DFT results

Al2NP [R3m], S substituting for P, 25% S by GGA-PBE (remark: doubtful: the k-mesh, or the interpolation on it, may be too coarse) → average nearest-neighbor distance at the 4-coordinate dopant site 2.363 Å
vacancy-ordered double perovskite SnCs2Br6, (111) face, 12.5 Å thick by HSE06@PBE → E_vac − E_VBM 7.1 eV
Ag [Fm-3m], Co substituting for Ag, 1 in 27 by GGA-PBE → energy of substitution 1.3 eV
rhombohedral GaS [R-3m, rhombohedral], isolated sheet, 2-layer by PBE+D3(BJ) → E_vac − E_VBM 5.9 eV [experiment: GaS (P63/mmc): ionisation energy = 6.5 eV (ultraviolet photoemission in ultrahigh vacuum)]
VAlBi [P3112] by GGA-PBE → atomic volume 19 Å^3/atom
Pt10In2AsP [Pmmm] by LDA → lattice parameter a 3.960 Å, lattice parameter b 6.986 Å, c 7.919 Å
triclinic CdZnBe10O12 [P1, triclinic] by GGA-PBE → E_f -2.4 eV atom⁻¹
cubic perovskite CaCsF3 [Pm-3m, cubic], neutral V_Cs defect, 35-atom supercell by LDA → cell spin magnetic moment 1 μB, maximum local spin moment 0.057 μB